Formula, Symmetry, System, experiment, Functional, Result
Ga3InPSb3, P3m1, uniaxial strain ε = +2% along [0001], -, DFT-PBEsol, lowest optical phonon at the zone centre (negative if imaginary) 30.23 cm⁻¹
O4WY, Cmmm, "biaxially strained by -3% in the (001) plane, cell otherwise fixed", -, DFT-r2SCAN, "density of states within about 0.2 eV of the Fermi level 0.383 states/eV per atom; energy relative to the unstrained cell 31.16 meV/atom; mean in-plane stress, positive in tension -13.74 GPa"
CaCoMnGe2, I-4m2, +1.5% biaxial strain in the (001) plane, -, DFT-PBEsol, volume 16.4 Å³ per atom
C3Ca4Ir2NPt2, Fmmm, -, -, DFT-r2SCAN, lowest optical phonon at the zone centre (negative if imaginary) 42.34 cm⁻¹
Bi2SrZn2, P-3m1, -, -, DFT-r2SCAN, volume 29.2 Å³ per atom
BZr2, R3m, -, -, MS-B86bl, theoretical band gap 0.00 eV
AsCaFMgO4, C2/c, at a pressure of 12 GPa, AsCaFMgO4 (C2/c) at ambient pressure: volume 12.11 Å³/atom (diffraction), DFT-PBEsol, volume 10.9 Å³ per atom
thallous hexafluorophosphate, R-3, lattice parameters set to TlAsF6 values, -, DD-RSH-CAM, theoretical band gap 9.81 eV
CoGeSi, F-43m, -, -, MACE-MPA-0 (machine-learned potential), energy of formation -0.29 eV per atom
La4Pb3GeO4, I4mm, on the lattice of La4SnPb3O4, -, HSE12s+SOC, theoretical band gap 0.00 eV
AuZn3, P6_3/mmc, -, -, DFT-PBEsol, density of states within about 0.2 eV of the Fermi level 0.223 states/eV per atom
C40 chromium disilicide, P6_222, (0001) plane strained biaxially by -1%, -, PET-OMat-S (machine-learned potential), "energy relative to the unstrained cell 2.925 meV/atom; mean in-plane stress, positive in tension -4.047 GPa"
Cs3F5KRb, Cm, -, -, DFT-HSE06, volume 25.2 Å³ per atom
Si2Ge3C, Imm2, at 20 GPa, -, MS-B86bl, density of states within about 0.2 eV of the Fermi level 0.040 states/eV per atom
I4MgV, R-3m, uniaxial strain ε = +3.6% along [11-20], -, r2SCAN+D3(BJ), lowest optical phonon at the zone centre (negative if imaginary) 16.38 cm⁻¹
ClScSe, Pmmn, -, -, DFT (LDA), volume 23.2 Å³ per atom
Hg3ZnS3Te, Pm, -, -, Stillinger-Weber (force field), volume 25.8 Å³ per atom
InAl4PAs4, R3m, +1.5% uniaxial strain along [0001], -, DFT-r2SCAN, mean transverse strain -0.298 %
AsBi3S6, R3m, -, -, MACE-MPA-0+D3(BJ) (machine-learned potential), lowest optical phonon at the zone centre (negative if imaginary) -26.11 cm⁻¹
Cu2GdO2ScTe2, P4mm, -, -, DFT-HSE06, mean electron mass 0.82 electron masses
lanthanum polonide, Fm-3m, -, -, DFT-r2SCAN, density of states within about 0.4 eV of the Fermi level 0.739 states/eV per atom; highest zone-centre vibration of the computed cell 127.2 cm⁻¹
V2FeW, P4/mmm, -, -, DFT-HSE06, volume 13.0 Å³ per atom
Al4BaPd2Y, Amm2, -, -, DFT-PBEsol, energy of formation -0.62 eV per atom
germanium oxide, Pna2_1, -, -, DFT-PBEsol, lowest optical phonon at the zone centre (negative if imaginary) 85.07 cm⁻¹
indium gallium zinc oxide, R3m, -, "InGaZnO4 (R-3m): band gap 3.27 eV (powder, optical gap)", vdW-DF-C09, theoretical band gap 1.16 eV
As2Ir2Rb, I4/mmm, -, -, PET-MAD-S 1.6 (machine-learned potential), volume 22.7 Å³ per atom
Mg6NZn2, Fm-3m, -, -, DFT-HSE06, volume 17.7 Å³ per atom
Ru2Co2Ni, P2/m, "-3% biaxial strain in the (001) plane, other dimensions held", -, DFT-PBEsol, net moment 0.68 μB per atom
GeNiPd, P4/nmm, uniaxial strain ε = +0.5% along [001], -, rMS-RPBEl, volume 13.4 Å³ per atom
TiMoNiAu, P4mm, -, -, SevenNet-l3i5 (machine-learned potential), energy of formation -0.22 eV per atom
AlBa3O5, I4/mcm, -, -, DFT-r2SCAN, energy of formation -2.83 eV per atom
BaIn2O6Pb, R-3, -, -, DFT-PBEsol, theoretical band gap 1.90 eV